Simulation summary

When CaO (Fm-3m) is measured, the band gap is 6.9 eV (direct, from optical data). According to HSE06 hybrid DFT, zinc-blende CaO has a calculated band gap of 4.73 eV.
In experiments on GeI2 (P-3m1), the band gap is 2.59 eV (optical measurement). According to HSE06 hybrid DFT, CdI2-type GeI<sub>2</sub> has a calculated band gap of 2.58 eV.
In experiments on Nb2BaO6 (C2221), the band gap is 3.77 eV (powder, diffuse reflectance). At the HSE06 hybrid DFT level, Nb<sub>2</sub>BaO<sub>6</sub> (Pbam, no. 55) shows a calculated band gap of 4.14 eV.
According to HSE06 hybrid DFT, SnCdAg<sub>2</sub>SeS<sub>3</sub> (Cm, no. 8) has a calculated band gap of 1.11 eV.
At the PBE0 level, Sm3WO6Cl3 (P63/m) (remark: 4f levels left out) shows a calculated band gap of 5.17 eV.
At the HSE06 hybrid DFT level, BiGdTe<sub>3</sub> (R3m, no. 160) shows a calculated band gap of 1.49 eV.
According to HSE06 hybrid DFT, Ag2HgSnTe2S2 (C2) has a calculated band gap of 0.65 eV.
According to DD-r2SCANH with spin-orbit coupling, InZn<sub>3</sub>CuS<sub>5</sub> (P1, no. 1) has a calculated band gap of 2.51 eV.
At the HSE06 hybrid DFT level, Cd<sub>2</sub>MgSe<sub>3</sub> (Imm2, no. 44) shows a calculated band gap of 2.16 eV.
At the G0W0 with spin-orbit coupling level, trigonal K<sub>2</sub>GeF<sub>6</sub> shows a calculated band gap of 11.45 eV.
According to HSE06 hybrid DFT, ordered Mg<sub>0.5</sub>Cd<sub>0.5</sub>SnP<sub>2</sub> (I-4, no. 82) has a calculated band gap of 1.67 eV.
At the DD-RSH-CAM level, DyLi<sub>3</sub>P<sub>2</sub> (P-3m1, no. 164) (remark: 4f levels left out) shows a calculated band gap of 0.75 eV.
According to HSE06 hybrid DFT, CaMn4O8 (P21/c) has a calculated band gap of 2.87 eV.
At the HSE06 hybrid DFT level, SrCa3SiN4 (I41/a) shows a calculated band gap of 2.38 eV.
According to HSE06 hybrid DFT, Nb<sub>8</sub>SrO<sub>14</sub> (Pbam, no. 55) has a calculated band gap of 0.92 eV.
According to r2SCAN+rVV10, CaB<sub>2</sub>C<sub>6</sub> (Amm2, no. 38) has a calculated band gap of 0.66 eV.